DFT results

According to LDA, TaPt (space group Pmma) (-1% [001] uniaxial strain) has a N(E) within ~0.2 eV of E$_F$ of 0.810 states/eV per atom and a mean Fermi speed of 3.973 10⁵ m/s. According to LDA, La$_3$AlC (space group Pm$\bar{3}$m) (using the La$_3$AlO cell parameters) has a computed band-gap energy of 0.00 eV. At the DD-RSH-CAM+SOC level, Ba$_2$MgTe$_2$I$_2$ (space group I4/mmm) shows a computed band-gap energy of 2.14 eV. At the PET-OMAD-S (machine-learned potential) level, SnSi$_5$ (space group Imm2) shows a Voigt–Reuss–Hill shear modulus of 39.94 GPa, a VRH Young's modulus of 102.0 GPa, a Poisson's ratio from the Hill-averaged bulk and shear moduli of 0.276, a Vickers hardness predicted by an empirical model of 6.031 GPa, a longitudinal acoustic velocity (polycrystalline average) of 6.300 km s⁻¹ and a S-wave velocity of the polycrystalline material of 3.502 km s⁻¹. At the MACE-MPA-0 (machine-learned potential) level, ordered Hg$_{0.2}$Zn$_{0.8}$Te (space group R3m) (+1.5% [1$\bar{1}$00] uniaxial strain) shows an E$_{strained}$ − E$_{unstrained}$ of 1.080 meV per atom and a uniaxial stress (+ tensile, − compressive) of 0.745 GPa. At the PET-OMAD-S (machine-learned potential) level, TaNb$_2$C$_3$ (space group P$\bar{6}$2c) shows an E$_{form}$ of -0.18 eV/atom. At the PBEsol level, ordered AlP$_{0.4}$As$_{0.6}$ (space group C2) shows a lowest optical phonon frequency at Γ (imaginary shown as negative) of 116.2 cm⁻¹. At the HSE06 level, ordered CaHf$_{0.5}$Zr$_{0.5}$Sb$_{0.5}$P$_{1.5}$ (space group Pm) ((001) biaxial strain, ε = -0.5%) shows a N(E) within ~0.2 eV of E$_F$ of 0.107 states/eV per atom, an E$_{strained}$ − E$_{unstrained}$ of 0.506 meV per atom and an average in-plane stress (σ$_{xx}$ + σ$_{yy}$)/2 (tensile > 0) of -0.723 GPa. At the HSE06 level, CsVTe$_2$ (space group C2/c) shows a computed band-gap energy of 0.66 eV. According to PBEsol, ordered Zr$_{0.5}$Hf$_{0.5}$Ir$_3$ (space group P4/mmm) has a bulk elastic modulus of 302 GPa. According to PET-MAD-S 1.6+D3(BJ) (machine-learned potential), ordered Cd$_{0.6}$Hg$_{0.4}$S$_{0.4}$Te$_{0.6}$ (space group Imm2) has a Voigt–Reuss–Hill shear modulus of 14.04 GPa, a VRH Young's modulus of 38.26 GPa, a Poisson's ratio from the Hill-averaged bulk and shear moduli of 0.363, a longitudinal acoustic velocity (polycrystalline average) of 3.179 km s⁻¹, a S-wave velocity of the polycrystalline material of 1.475 km s⁻¹ and an elastic Debye temperature θ$_D$ of 158.3 K. According to HSE06, ordered Zr$_{0.5}$Ti$_{0.5}$Cu$_2$In (space group P4/mmm) has a computed band-gap energy of 0.00 eV. At the LDA level, GaAlTe2 (space group P-6m2) (remark: doubtful) shows a direction-averaged optical dielectric constant of 9.513 and a mean long-wavelength refractive index of 3.084. According to PET-OMAD-S (machine-learned potential), Be$_5$Sc (space group P6/mmm) has an E$_{form}$ of -0.20 eV/atom. At the r2SCAN level, CuAuCdGeS$_3$Te (space group P1) (under 2 GPa pressure) shows a lowest optical phonon frequency at Γ (imaginary shown as negative) of 38.88 cm⁻¹. At the LDA (VWN) level, ordered Sn$_{0.125}$Ge$_{0.125}$Si$_{0.75}$ (space group Pmm2) (+4.5% shear, axes [010] and [001]) (remark: doubtful: the gap is so narrow that the bands may be crossed or inverted) shows a computed smallest direct gap of 0.271 eV. According to r2SCAN, Pt$_3$Si$_2$ (space group R$\bar{3}$m) (remark: without LO-TO splitting) has a highest Γ-point phonon frequency of 449 cm⁻¹. At the BLYP level, Sr$_2$Sc$_2$O$_5$ (space group P4/mmm) shows an E$_{form}$ of -3.33 eV/atom. At the HSE06 level, Ga$_2$SiS (space group I$\bar{4}$2d) (+1% [100] uniaxial strain) shows a computed smallest direct gap of 2.146 eV, an E$_{strained}$ − E$_{unstrained}$ of 0.475 meV per atom and a uniaxial stress (+ tensile, − compressive) of 0.708 GPa. According to HSE06, Ba$_2$MgF$_6$ (space group I4/mmm) ((001) biaxial strain, ε = +1.5%) has a computed band-gap energy of 9.07 eV. At the PET-MAD-S 1.6 (machine-learned potential) level, WC-type hafnium monosulfide (space group P$\bar{6}$m2) ((11$\bar{2}$0) biaxial strain, ε = +1.2%) shows an E$_{strained}$ − E$_{unstrained}$ of 4.695 meV per atom and an average in-plane stress (σ$_{xx}$ + σ$_{yy}$)/2 (tensile > 0) of 3.607 GPa. At the vdW-DF-cx level, NaLaGeO$_4$ (space group P4/nmm) shows a computed smallest direct gap of 2.343 eV. At the PBEsol+D3(BJ) level, AlSCl (space group P21/m) shows a computed smallest direct gap of 3.960 eV. At the HISS level, Sn5SSe2Te2 (space group R3m) shows an effective mass of electrons of 0.26 mₑ. According to r2SCAN, LaPtAs (space group I41md) has a N(E) within ~0.2 eV of E$_F$ of 0.412 states/eV per atom. At the HSE06 level, CdYAl$_4$ (space group Immm) shows a N(E) within ~0.2 eV of E$_F$ of 0.258 states/eV per atom. At the HSE06 level, Ba$_2$Tl$_2$O$_5$ (space group Ima2) ((001) biaxial strain, ε = +2.4%) shows a mean atomic volume of 18.5 Å^3/atom. When unstrained Ba2Tl2O5 (Pnma) is measured, the volume is 18.17 Å³/atom (diffraction). At the PBEsol level, CaBi$_2$SnO$_6$ (space group R3) shows a bulk elastic modulus of 93 GPa. According to SCAN, TlFeS$_2$ (space group C2/m) (remark: not the ground state; doubtful) has a computed band-gap energy of 0.00 eV. At the PBEsol level, ordered Mg$_{0.75}$Zn$_{0.25}$Te (space group Pmm2) shows a computed band-gap energy of 1.91 eV. At the PBEsol level, Ti$_2$ZnN (space group P6$_3$/mmc) (+2.4% axial strain along [1$\bar{1}$00] at fixed cross-section) shows a lowest optical phonon frequency at Γ (imaginary shown as negative) of 81.27 cm⁻¹. According to r2SCAN, VMoP$_2$ (space group Pmc2$_1$) has a N(E) within ~0.2 eV of E$_F$ of 0.591 states/eV per atom.